First-principles data

Crystal; Space group; Case; Theory; Remark; Heat of formation [eV/atom]; observed
WRu2Zn; P4/mmm; -; HSE; -; -0.18; -
Ba2CdPBi; Cmc21; -; GGA-PBEsol; -; -0.82; -
C5H5BrIN; P21/m; -; r²SCAN+D3(BJ); -; -0.14; -
Al4MgLi3; P-4m2; -; r²SCAN; -; -0.09; -
Pt5Co3; Cmmm; ferromagnetic order; LAK; doubtful: it includes the strain energy of another functional's geometry; -0.20; -
TlRhSe2; R-3m; -; PET-OMat-S (machine-learned potential); -; -0.39; -
HfSiC2; Pmc21; -; GGA-PBEsol; -; -0.16; -
ordered Mg0.125Zn0.875S0.5Se0.5; P3m1; -; LDA; doubtful: it includes the strain energy of another functional's geometry; -0.76; -
Heusler AlCu2Ti; -; -; HSE; -; -0.30; -
ZrW2MoSi4; C2/m; -; GGA-PBEsol; -; -0.10; -
Y3Ni4Pb4; Immm; -; HSE; -; -0.39; -
Cu2MgSiS4; I-42m; -; GGA-PBEsol; -; -0.75; -
Cd3SSe2; P3m1; -; LDA; doubtful: it includes the strain energy of another functional's geometry; -0.56; -
Au3I2ClBr6; C2/m; -; SOGGA; -; -0.12; -
ordered Mo0.25W0.75Te2; P-1; -; r²SCAN+D3(BJ); -; -0.16; -
ordered GaI0.5Br0.5; C2/m; -; rev-vdW-DF2; -; -0.63; -
IrSi; P21/c; -; HSE; -; -0.82; IrSi (Pnma): formation enthalpy = -127.6 kJ/mol (powder, high-temperature mixing calorimetry)
BAl4P4As; I-4; -; HSE; -; -0.56; -
UOsB4; Cmmm; -; SevenNet-l3i5 (machine-learned potential); -; -0.50; -
ordered Si2Se2.5S0.5; C2/m; -; HSE; doubtful: it includes the strain energy of another functional's geometry; -0.13; -
In4AgY5; P4/mmm; -; GGA-PBEsol; -; -0.53; -
RhLiS2; R-3m; -; r²SCAN; -; -0.94; -
Pt2Ag3NiIr; Cm; -; r²SCAN; -; 0.19; -
In3P2Sb; P31m; -; r²SCAN-L; doubtful: it includes the strain energy of another functional's geometry; -0.25; -
CsCl3; R-3m; -; GGA-PBEsol; -; -1.12; -
Ta3SnC; Cmcm; -; GGA-PBEsol; -; -0.35; -
NiCoTa2Si2; R-3m; -; GGA-PBEsol; -; -0.13; -
AlCo2Nb2; Immm; -; GGA-PBEsol; -; -0.27; -
BiHf; P213; -; r²SCAN; -; -0.22; -
V2Hf3C3N2; I4/mmm; -; MACE-MPA-0 (machine-learned potential); -; -1.06; -
Al5N2PAs2; Imm2; -; PET-MAD-S 1.6 (machine-learned potential); -; -0.74; -
TlIn2RbSe4; P-6m2; -; LDA; doubtful: it includes the strain energy of another functional's geometry; -0.64; -